Q: What does DD-r2SCANH with spin-orbit coupling give for monoclinic KSbS2 (No. 9)?
A: The excess of the least direct gap over the band gap by DD-r2SCANH is 0.00 eV.

Task: estimate the DFT (r2SCAN) result for orthorhombic gadolinium scandate (No. 62).
Answer: formation energy -3.8 eV per atom

Task: estimate the DFT (r2SCAN) result for monoclinic AlInAg2Te4(110) (No. 7) (remark: may be polar).
Answer: surface energy 0.3 J/m²

Task: estimate the Meep, on r2SCAN result for orthorhombic Al4GaCuW2 (No. 17).
Answer: wire-grid extinction ratio at 365 nm 53.8 dB and wire-grid transmittance at 365 nm 58 %

Q: What does DFT-PBEsol give for the (0001) surface of NbSe2 (P63/mmc)?
A: The work function is 5.6 eV.
Experimentally, NbSe2 (P63/mmc) has a work function of 5.9 eV.

Task: estimate the r2SCAN+rVV10 result for rhombohedral CaNa2Si4 (No. 166).
Answer: net magnetic moment 0.0 μB per atom

Q: What does DFT (r2SCAN) give for tetragonal Zn3Be5Ni6 (No. 123)?
A: The computed band gap is 0.0 eV.

Task: estimate the Boltzmann equation in PET-MAD, on a structure that the potential relaxed and DFT didn't result for orthorhombic Be2B2O5 (No. 36) (temperature: 300).
Answer: mean lattice thermal conductivity at 300 K by the Boltzmann equation in a learned potential 62.65 W/(m K), lattice thermal conductivity in its best direction at 300 K by the Boltzmann equation in a learned potential 80.71 W/(m K), lattice thermal conductivity in its worst direction at 300 K by the Boltzmann equation in a learned potential 47.83 W/(m K), ratio of the best direction's lattice thermal conductivity to the worst's at 300 K by the Boltzmann equation in a learned potential 1.69, mean lattice thermal conductivity with one isotope of each element at 300 K by the Boltzmann equation in a learned potential 63.47 W/(m K) and mean width of the phonons, as a share of their frequency, at 300 K by the Boltzmann equation in a learned potential 0.44 %